First-principles data

According to HSE06, tetragonal Na$_{2}$CaSiSe$_{4}$ (space group I-42m, No. 121) has an enthalpy of formation of -1.2 eV atom⁻¹.

At the revTPSS level, monoclinic Sr$_{2}$LuNbO$_{6}$ (space group C2/m, No. 12) (remark: doubtful: it includes the strain energy of another functional's geometry) shows an enthalpy of formation of -3.1 eV atom⁻¹.

According to PBEsol, trigonal BaOsGeO$_{6}$ (space group P-31c, No. 163) has an enthalpy of formation of -1.8 eV atom⁻¹.

At the r2SCAN level, rhombohedral PbCd$_{3}$S$_{2}$Se$_{2}$ (space group R3m, No. 160) shows an enthalpy of formation of -0.7 eV atom⁻¹.

According to rVV10, monoclinic VCrCl$_{4}$I$_{2}$ (space group C2/m, No. 12) (remark: not the ground state) has an enthalpy of formation of -1.2 eV atom⁻¹.

At the HSE06 level, monoclinic Cd$_{2}$Ru$_{3}$O$_{8}$ (space group C2/m, No. 12) (remark: doubtful) shows an enthalpy of formation of -1.0 eV atom⁻¹.

At the LDA level, orthorhombic Ag$_{2}$S$_{3}$ (space group Fdd2, No. 43) (remark: doubtful: it relaxed to a cell whose proportions differ from the given one's by over 8%) shows an enthalpy of formation of -0.1 eV atom⁻¹.

At the TM level, triclinic In$_{2}$GeS$_{5}$ (space group P1, No. 1) (remark: doubtful: it includes the strain energy of another functional's geometry) shows an enthalpy of formation of -0.4 eV atom⁻¹.

According to SCAN, cubic Hf$_{3}$Pt (space group Pm-3n, No. 223) (remark: doubtful: it includes the strain energy of another functional's geometry) has an enthalpy of formation of -0.7 eV atom⁻¹.

According to PBEsol, Y3Pd2In7 (space group R-3m) has an enthalpy of formation of -0.5 eV atom⁻¹.

According to PET-OMAD-S (machine-learned potential), rhombohedral Pb$_{2}$Zn$_{2}$SSe$_{3}$ (space group R3m, No. 160) has an enthalpy of formation of -0.5 eV atom⁻¹.

At the SevenNet-0 (machine-learned potential) level, AlSnO3 (space group P-31m) shows an enthalpy of formation of -2.2 eV atom⁻¹.

At the RPA@r2SCAN level, rhombohedral V$_{2}$AlC (space group R3m, No. 160) shows an enthalpy of formation of -0.5 eV atom⁻¹. Experiment gives V2AlC (P63/mmc) a formation enthalpy of -188.3 kJ/mol (298 K, from measured equilibrium temperature).

At the PBEsol level, Pt5Ag3 (space group Amm2) shows an enthalpy of formation of 0.0 eV atom⁻¹.

According to PBEsol, M'-GdTaO$_{4}$ has an enthalpy of formation of -3.3 eV atom⁻¹.

At the PBEsol level, orthorhombic BaAg$_{2}$MnSe$_{4}$ (space group I222, No. 23) shows an enthalpy of formation of -0.6 eV atom⁻¹.

According to MACE-MPA-0 (machine-learned potential), rhombohedral HfAlS$_{2}$ (space group R-3m, No. 166) has an enthalpy of formation of -1.0 eV atom⁻¹.

At the LDA level, triclinic C$_{23}$H$_{11}$F$_{5}$O$_{2}$S$_{2}$ (space group P-1, No. 2) (remark: doubtful: it includes the strain energy of another functional's geometry) shows an enthalpy of formation of -0.3 eV atom⁻¹.

At the HSE06 level, Li3VO4 (space group I-42m) shows an enthalpy of formation of -2.5 eV atom⁻¹.

According to TM, Ga2Al2PSb3 (space group C2) has an enthalpy of formation of -0.1 eV atom⁻¹.

According to PBEsol, monoclinic Ta$_{2}$Ir$_{3}$Co$_{3}$ (space group Pm, No. 6) has an enthalpy of formation of -0.5 eV atom⁻¹.

At the LDA level, rhombohedral SnGe$_{4}$Se$_{4}$Te (space group R3m, No. 160) (remark: doubtful: it includes the strain energy of another functional's geometry) shows an enthalpy of formation of -0.3 eV atom⁻¹.

At the PBEsol level, SrGeBr6 (space group Fm-3m) shows an enthalpy of formation of -1.0 eV atom⁻¹.

At the PBEsol+SOC level, cubic PbPo (space group F-43m, No. 216) shows an enthalpy of formation of 0.1 eV atom⁻¹.

At the rVV10 level, orthorhombic Pt$_{5}$Cd (space group Cmmm, No. 65) (remark: doubtful: it includes the strain energy of another functional's geometry) shows an enthalpy of formation of -0.1 eV atom⁻¹.

At the SOGGA level, monoclinic BaCuMnS$_{3}$ (space group P2$_{1}$/m, No. 11) (remark: doubtful: it includes the strain energy of another functional's geometry) shows an enthalpy of formation of -1.0 eV atom⁻¹.

According to r2SCAN, tetragonal RbAgHgTe$_{2}$ (space group I-4m2, No. 119) has an enthalpy of formation of -0.5 eV atom⁻¹.

At the r2SCAN+SOC level, tetragonal SrPdZnAsSb (space group P4/nmm, No. 129) shows an enthalpy of formation of -0.7 eV atom⁻¹.

According to r2SCAN, triclinic HfTiSn$_{2}$Se$_{8}$ (space group P-1, No. 2) (remark: doubtful: it includes the strain energy of another functional's geometry) has an enthalpy of formation of -0.9 eV atom⁻¹.

According to r2SCAN, monoclinic Na$_{2}$SO$_{3}$ (space group P2$_{1}$/c, No. 14) has an enthalpy of formation of -1.9 eV atom⁻¹. When Na2SO3 (P-3) is measured, the formation enthalpy is -263.1 kcal/mol, or -1.902 eV/atom (298 K).

According to r2SCAN, tetragonal Ag$_{4}$Al$_{3}$ (space group I4mm, No. 107) has an enthalpy of formation of 0.0 eV atom⁻¹.

At the PBEsol level, monoclinic Ag$_{2}$I$_{4}$BrCl (space group Pm, No. 6) shows an enthalpy of formation of -0.4 eV atom⁻¹.